Calculated properties

PBEsol run on ZnS (P3m1, #156), under 6 GPa pressure finished: lowest zone-centre optic mode frequency (negative when imaginary) = 12.49 cm-1
HISS run on MnAu2Al (Pmmm, #47) finished: total magnetic moment per atom = 0.00 μ_B/atom [measured: MnAu2Al (L2_1, Fm-3m): saturation moment per atom 1.05 μB]
r²SCAN run on CuCN2 (R-3m, #166) finished: density = 4.265 g/cm3, mean NN distance = 1.457 Å, lattice parameter a = 3.163 Å, c = 13.96 Å, Cu-site bond length averaged over the 6 nearest neighbours = 2.129 Å
r2SCAN+SOC run on YZr8 (P6/mmm, #191) finished: E_f = 0.01 eV atom⁻¹
rSCAN run on Al3NiRh (P3m1) finished: E_f = -0.76 eV atom⁻¹
WC run on SrC2 (P-1, #2) finished: calculated bandgap energy = 1.40 eV
HSE06 run on ordered K1.5Rb1.5H2Cl (C2, #5) finished: calculated bandgap energy = 4.59 eV
evGW0@r2SCAN run on C2N2S (Pbca, #61), (100) in-plane biaxial strain of +3% finished: calculated direct band gap = 7.599 eV
N12-SX run on Se2S (P1, #1), ε_biax = -3.6% in the (001) plane, all other strains zero finished: calculated bandgap energy = 2.31 eV
HSE06 run on SrSn2Te3 (P-3m1, #164) finished: E_f = -0.79 eV atom⁻¹
LDA run on C20H12F2N4O4 (C2/c, #15), (100) in-plane biaxial strain of +0.5% finished: electron band mass = 7.83 m_e
PET-OMat-S (machine-learned potential) run on NbRhPtPd (P4mm, #99) finished: C44 = 95.68 GPa, highest Γ-point phonon frequency of the simulation cell = 256.3 cm-1, Poisson's ratio ν_H in the Hill approximation = 0.331, polycrystalline longitudinal sound velocity = 4.757 km s⁻¹, polycrystalline shear wave velocity = 2.392 km s⁻¹, Debye temperature from elastic wave velocities = 318.9 K
HSE03 run on CaAg2S2 (P-3m1, #164) finished: calculated bandgap energy = 1.65 eV
r2SCANh run on ordered BCl0.5Br2.5 (Pm, #6) finished: calculated direct band gap = 5.290 eV
LDA run on bcc V, uniaxial strain ε = +2.25% along [111] finished: cell volume per atom = 12.6 Å^3/atom [measured: unstrained V (Im-3m): volume 13.72 Å³/atom (diffraction)]
HISS run on BaCaPb (P4/nmm) finished: C13 = 18.63 GPa, C33 = 45.55 GPa, C44 = 15.03 GPa, Poisson's ratio ν_H in the Hill approximation = 0.234, polycrystalline longitudinal sound velocity = 3.053 km s⁻¹, polycrystalline shear wave velocity = 1.799 km s⁻¹
PBEsol run on ordered Sb3Te0.5Se1.5 (Pm, #6), (100) in-plane biaxial strain of +2.4% finished: calculated bandgap energy = 0.00 eV
HSE06 run on WNi5Al4 (P4/mmm, #123) finished: cell volume per atom = 11.9 Å^3/atom
TASK run on P4SeO7 (P-1, #2), under 6 GPa pressure finished: electron band mass = 0.77 m_e
PBEsol run on MnHgF2 (C2/m, #12), ε_biax = +3% in the (001) plane, all other strains zero finished: max. atomic spin moment m_s = 4.444 μB, average of the two in-plane principal stresses (tension taken as positive) = 2.846 GPa
HSE06+D3 run on Ag4SeF2 (I4/mmm, #139) finished: calculated bandgap energy = 1.98 eV
MACE-MPA-0 (machine-learned potential) run on Mg2La2Sb2C (I4/mmm, #139) finished: bulk elastic modulus = 62 GPa
Tersoff (force field) run on Si (C2/m, #12) (remark: without LO-TO splitting) finished: highest Γ-point phonon frequency = 552 cm-1 [measured: Si (diamond, Fd-3m): highest zone-centre phonon 15.56 THz (Raman spectroscopy)]
PBEsol run on CsTiSe2 (C2/c, #15) (remark: doubtful: the gap is so narrow that the bands may be inverted) finished: electron band mass = 1.64 m_e